* hcp Sc (P63/mmc): PET-OMat, Reuss's bound at 300 K, on a structure that the potential relaxed and DFT didn't bulk modulus B 49 GPa; vs measured: bulk modulus = 56.7 GPa (α, hcp, 300 K)
* AlB2-type zirconium boride: r2SCAN0 bulk modulus B 255 GPa; vs measured: bulk modulus = 215 GPa (AlB2 type)
* fluorite uranium(IV) oxide: DFT (PBEsol) bulk modulus B 221 GPa; vs measured: bulk modulus = 212.7 GPa (single crystal, 298 K, from ultrasonic single-crystal constants)
* ceria (cerium(IV) oxide): BEEF-vdW bulk modulus B 161 GPa; vs measured: bulk modulus = 202 GPa (cubic fluorite, high-pressure powder XRD)